DFT results

With PBE+U, we obtain for Pb2MnMoO6 [C2/m] a magnetic moment of 0.00 Bohr magnetons per atom.

With DFT (LDA), we obtain for Mn3SnN [R-3m] (at 12 GPa) a magnetic moment of 0.00 Bohr magnetons per atom. As measured, Mn3SnN (perovskite, Pm-3m) at ambient pressure has a saturation moment per atom of 0.396 μB (ferromagnetic, per Mn atom).

With DFT-PBEsol, we obtain for the zinc manganese telluride ZnMnTe2 [P-3m1, no. 164] (remark: not the ground state) a magnetic moment of 1.14 Bohr magnetons per atom.

Calculations on intermetallic TiWAl2Co2 [C222_1, no. 20] with DFT-PBE yield a magnetic moment of 0.04 Bohr magnetons per atom.

With PBE+U, we obtain for the strontium calcium chromium oxide Sr3CaCr4O12 [Pm, no. 6] a magnetic moment of 0.00 Bohr magnetons per atom.

With PBEsol+U, we obtain for the titanium yttrium tantalum oxide TiYTa2O8 [C2, no. 5] a magnetic moment of 0.08 Bohr magnetons per atom.

With DFT-r2SCAN, we obtain for the barium strontium ruthenium oxide BaSrRu2O6 [Imm2, no. 44] (P = 20 GPa) a magnetic moment of 0.40 Bohr magnetons per atom.

With WC, we obtain for La2FeScO6 [R-3] (-1.5% uniaxial strain along [0001]) a magnetic moment of 0.48 Bohr magnetons per atom.

With r2SCAN+rVV10, we obtain for intermetallic Be2CrCo [Fm-3m, no. 225] a magnetic moment of 0.86 Bohr magnetons per atom.

Calculations on MnPtAgAl [F-43m] with DFT-PBEsol yield a magnetic moment of 0.97 Bohr magnetons per atom.

With DFT-PBE, we obtain for infinite-layer SrFeO2 [P4/mmm, no. 123] (AFM, alternating (110) planes) a magnetic moment of 0.00 Bohr magnetons per atom.

With DFT-PBE, we obtain for NiAs-type CrSb (magnetic ordering: ferromagnetic) a magnetic moment of 1.37 Bohr magnetons per atom.

Calculations on the strontium titanium ruthenium oxide Sr2TiRuO6 [P4/mmm, no. 123] with DFT-PBEsol yield a magnetic moment of 0.01 Bohr magnetons per atom.

With DFT-r2SCAN, we obtain for the titanium vanadium manganese boride TiVMn2B2 [Fmm2, no. 42] a magnetic moment of 0.48 Bohr magnetons per atom.

Calculations on intermetallic YFe2 [P6_3/mmc, no. 194] (under biaxial strain of +2.25% in the (0001) plane) with DFT-PBE yield a magnetic moment of 1.05 Bohr magnetons per atom. Measurements on unstrained YFe2 (cubic, Fd-3m) find a saturation moment per atom of 0.967 μB (magnetization).

Calculations on intermetallic FePdNi2 [R3m, no. 160] (under uniaxial strain of -3% in the [0001] direction, other dimensions fixed) with WC yield a magnetic moment of 1.08 Bohr magnetons per atom.

With DFT (LDA), we obtain for intermetallic Mn3NiZn4 [Cmmm, no. 65] a magnetic moment of 1.04 Bohr magnetons per atom.

Calculations on the lanthanum chromium germanide LaCrGe3 [P6_3/mmc, no. 194] (+1.5% [11-20] uniaxial strain) with DFT-PBEsol yield a magnetic moment of 0.27 Bohr magnetons per atom. In the lab, unstrained LaCrGe3 (hexagonal, P63/mmc) shows a saturation moment per atom of 0.25 μB.

Calculations on fct FePt with PBE+rVV10L yield a magnetic moment of 1.63 Bohr magnetons per atom. Experimentally, FePt (P4/mmm) has a net moment of 1.7 μB/atom.

Calculations on the tungsten chromium nitride WCrN2 [P3m1, no. 156] with HSEsol yield a magnetic moment of 0.53 Bohr magnetons per atom.

Calculations on double perovskite Ba2CoMoO6 with WC yield a magnetic moment of 0.30 Bohr magnetons per atom.

Calculations on intermetallic CoFe [Pm-3m, no. 221] with DFT-r2SCAN yield a magnetic moment of 2.41 Bohr magnetons per atom. Measurements on CoFe (Pm-3m) find a saturation moment per atom of 2.35 μB (CsCl type (B2), atomically ordered).

With optB88-vdW, we obtain for Mn2STe [Cm, no. 8] a magnetic moment of 0.00 Bohr magnetons per atom.

Calculations on the vanadium tungsten molybdenum sulfide V2WMoS8 [P-6m2, no. 187] (under biaxial strain of -1% in the (0001) plane) with PBE+D3(BJ) yield a magnetic moment of 0.12 Bohr magnetons per atom.